DFT-PBEsol run on Sc2SbS (R-3m) finished: N(E) within ~0.4 eV of EF = 0.465 states/eV per atom
r2SCAN+D3(BJ)-ATM run on L10 VIr, (101) face, 8.7 Å thick film finished: N(E) within ~0.2 eV of EF = 0.796 states/eV per atom
DFT-r2SCAN run on CrPd2Au6 (C2/m), (001) face, 12.1 Å thick film (remark: not the ground state) finished: mean nearest-neighbor separation = 2.799 Å, distance between the top and bottom atomic planes of the slab = 10.16 Å, minimum nearest-neighbour distance = 2.759 Å
DFT-r2SCAN run on MoSi2 (Pnma), Al incorporated on the Si sublattice (10-fold site), 1 in every 16 substituted finished: N(E) within ~0.4 eV of EF = 0.155 states/eV per atom
DFT-HSE06 run on Sr2SnO4 (P42/ncm), Pb incorporated on the Sr sublattice, 1 in every 8 substituted finished: calculated largest energy gap near the Fermi level = 3.698 eV, calculated energy separation between the highest filled and lowest empty states = 3.698 eV [experimental value: undoped Sr2SnO4 (Cmce): optical gap 4.6 eV (roughly, at an unstated temperature, by optical absorption)]
HISS run on TaSi2 (P3212), Cu incorporated on the Ta sublattice, 1 in every 9 substituted finished: N(E) within ~0.4 eV of EF = 0.216 states/eV per atom
DFT-r2SCAN run on Ca2Sc2Sb2P (I4/mmm) finished: calculated band-gap energy = 0.00 eV
N12 run on CaIrO3-type MgSiO3, Nb incorporated on the Mg sublattice, 1 in every 12 substituted (remark: doubtful: it includes the strain energy of another functional's geometry) finished: substitutional energy = 5.57 eV
DFT-r2SCAN run on Ca2SnO4 (Pbam), Ir substituting for Sn, 1 in 4 finished: lattice parameter a = 5.733 Å, b = 9.652 Å, cell length c = 3.257 Å, mean distance between the dopant and its 6 nearest neighbours = 2.057 Å, change in cell volume per atom = -1.110 %
DFT-PBEsol run on Cr2As (P4/nmm), (001) surface, 18.7 Å film (remark: doubtful) finished: work function φ = 4.11 eV
DFT-r2SCAN run on PtPdNi2 (R-3m), (11-20) face, 5.3 Å thick film finished: N(E) within ~0.2 eV of EF = 1.062 states/eV per atom, spin polarization ratio near the Fermi energy = -35.88 %, largest single-site spin moment (m_max) = 1.051 Bohr magnetons
HISS run on Gd2Ge2O7 (P1), neutral Gd vacancy (site 1 of 4), 44-atom cell (remark: doubtful) finished: calculated largest energy gap near the Fermi level = 2.788 eV, calculated energy separation between the highest filled and lowest empty states = 0.689 eV, total spin magnetic moment of the cell = 48 Bohr magnetons, largest single-site spin moment (m_max) = 6.941 Bohr magnetons
MACE-MPA-0 (machine-learned potential) run on Cu4SiGeSe6 (Cm) finished: formation energy per atom = -0.27 eV per atom
DFT-HSE06 run on BeZn3SeTe3 (Cm), neutral Se vacancy, 32-atom cell, from the pure elements finished: E_form = 3.75 eV
DFT-r2SCAN run on MnFe2Al (F-43m), neutral antisite Al on the Mn sublattice, relative to the pure elements, supercell of 32 atoms (remark: doubtful: the cell may not be fully relaxed) finished: E_form = 0.07 eV
DFT-PBEsol run on LaO2 (C2/m), (010) face, 8.2 Å thick film finished: surface energy = 0.99 J m⁻²
DFT-r2SCAN run on Cs4TlBi3 (Pmm2), neutral Tl-on-Bi antisite (site 2 of 3), 32-atom cell finished: mean radial shift ⟨Δr⟩ of the defect's first neighbours (negative if inward) = 0.003 Å, largest host-atom relaxation distance = 0.191 Å
BEEF-vdW run on GeF2 (P212121), Bi incorporated on the Ge sublattice, 1 in every 8 substituted (remark: doubtful: it includes the strain energy of another functional's geometry) finished: substitutional energy = 1.14 eV
DFT (LDA) run on ordered RbTl2Ta0.5Nb0.5Se4 (P-42m) finished: formation energy per atom = -0.69 eV per atom
DFT-r2SCAN run on Zr4MnRh3 (P4/mmm), Hf incorporated on the Zr sublattice (8-fold site), 1 in every 16 substituted finished: N(E) within ~0.4 eV of EF = 0.687 states/eV per atom
r2SCAN+SOC run on HfRhGe (P31m) finished: N(E) within ~0.4 eV of EF = 0.526 states/eV per atom
PBEsol+DMFT run on CaCuF5 (C2/c) (remark: not the ground state) finished: largest local d moment surviving at long times in the paramagnet = 1.801 Bohr magnetons, maximum equal-time d-shell moment = 1.847 Bohr magnetons
DFT-PBEsol run on Ge3SiC (C2/m) finished: N(E) within ~0.4 eV of EF = 0.109 states/eV per atom
DFT-HSE06 run on In7As2Sb5 (C2/m), neutral antisite Sb on the As sublattice, relative to the pure elements, supercell of 42 atoms (remark: doubtful: it includes the strain energy of another functional's geometry) finished: E_form = 0.16 eV